First-principles data

With DFT-HSE06, we obtain for YGeTe3 in P21/c a theoretical band gap of 1.56 eV.
Calculations on RuTaO4 in C2/m with DFT-r2SCAN yield a shear modulus of 83 GPa and a Young's modulus of 223 GPa.
Calculations on Rb4Sn2Te7 in C2 with r2SCAN+rVV10 yield a volume of 43.0 Å³ per atom.
With DFT-HSE06, we obtain for K2ZnO2 in Ibam a theoretical band gap of 3.71 eV.
Calculations on a (10-14) slab of Tl5Ir3O14 in R-3m with DFT-r2SCAN yield a surface energy of 1.20 J/m².
Calculations on zinc-blende CdSe with DFT-HSE06 yield a theoretical band gap of 1.52 eV. As measured, CdSe (F-43m) has a band gap of 1.7 eV (sphalerite, 300 K, direct).
With r2SCAN+rVV10, we obtain for a neutral vacant S site in BaLa3S4 in P63/mmc a change of the net moment by a vacancy of 0.00 μB.
With DFT-r2SCAN, we obtain for Ga2Al2Ge4TeSe3 in R3m a net magnetic moment of 0.00 μB per atom.
Calculations on Sr2YCu3O7 in Pmmm with DFT-r2SCAN yield a bulk modulus of 140 GPa.
Calculations on NaBiO3 in R-3c with DFT-r2SCAN yield a volume of 14.6 Å³ per atom. As measured, NaBiO3 (R-3) has a volume of 14.31 Å³/atom (diffraction).
Calculations on CaHfN2 in P63/mmc with DFT-r2SCAN yield a formation energy of -1.81 eV per atom.
With DFT-r2SCAN, we obtain for WPt3 in P-6m2 a theoretical band gap of 0.00 eV.
Calculations on Cs2SiTe3 in C2/m with DFT-HSE06 yield a theoretical least direct gap of 1.93 eV.
With r2SCAN+rVV10, we obtain for CsPt3In5Ga in Pmmn a volume of 25.1 Å³ per atom.
With DFT-r2SCAN, we obtain for Mg2HgCdS4 in I-42m an electrons' distance to the next band at their edge of 2.19 eV, a holes' least distance to the next band, among the states near their edge of 0.00 eV, a hole mass in the lightest direction of 0.99 mₑ, a hole mass in the heaviest direction of 1.40 mₑ, a distance from the holes' edge to the other spin's of 0.00 eV and a holes' distance to the next band at their edge of 0.00 eV.
Calculations on Fr3K2CuSb2 in R-3m with r2SCAN+rVV10 yield a net magnetic moment of 0.00 μB per atom.